When HfSiC2 (P3m1) (+3% uniaxial strain along [1-100]) is calculated with rSCAN, the m_e* is 0.34 mₑ.
When AlB₂P₃ (Imm2) is calculated with GGA-PBE, the incompressibility is 125 GPa.
We ran GGA-PBEsol on thortveitite (Sc₂Si₂O₇) and found that its G_VRH is 72.50 GPa, its polycrystalline Young's modulus (Hill) is 190.0 GPa, its Poisson's ratio (Voigt–Reuss–Hill average) is 0.311, its longitudinal wave speed c_L in a polycrystal is 8.829 km s⁻¹, its transverse sound velocity v_t of the polycrystalline aggregate is 4.626 km s⁻¹ and its Θ_D (elastic) is 682.5 K. Measurements on it find a Young's modulus of 229 GPa (beta (type C), ceramic, 300 K, nanoindentation).
We ran GGA-PBEsol on rock-salt LiCl (Fm-3m) (at a pressure of 2.5 GPa) (remark: without LO-TO splitting) and found that its maximum zone-center phonon frequency (no LO-TO splitting) is 250 cm^-1. As measured, LiCl (Fm-3m) has a highest zone-centre phonon of 201 cm⁻¹ (film, far-infrared transmission).
When WMo (Cmmm) is calculated with r²SCAN, the volume is 15.8 Å³ per atom.
We ran PET-OMAD-S+D3(BJ) (machine-learned potential) on zinc-blende BeSe (F-43m) (ε_[111] = +1.5%, uniaxial) and found that its volume is 16.5 Å³ per atom.
We ran PET-OMAD-S (machine-learned potential) on AgCuAl (P3m1) and found that its G_VRH is 51.33 GPa, its polycrystalline Young's modulus (Hill) is 133.4 GPa, its second-order elastic constant C11 is 173.8 GPa, its second-order elastic constant C12 is 87.42 GPa, its second-order elastic constant C13 is 66.29 GPa and its second-order elastic constant C33 is 208.3 GPa.
We ran PET-MAD-S 1.6+D3(BJ) (machine-learned potential) on Cd₃STe₂ (I-4m2) and found that its lattice thermal conductivity (κ_xx + κ_yy + κ_zz)/3 at 300 K is 3.123 W/(m K), its lattice contribution to the thermal conductivity normal to the c axis at 300 K is 3.423 W/(m K) and its average κ_L at 300 K (isotopically pure) is 3.162 W/(m K).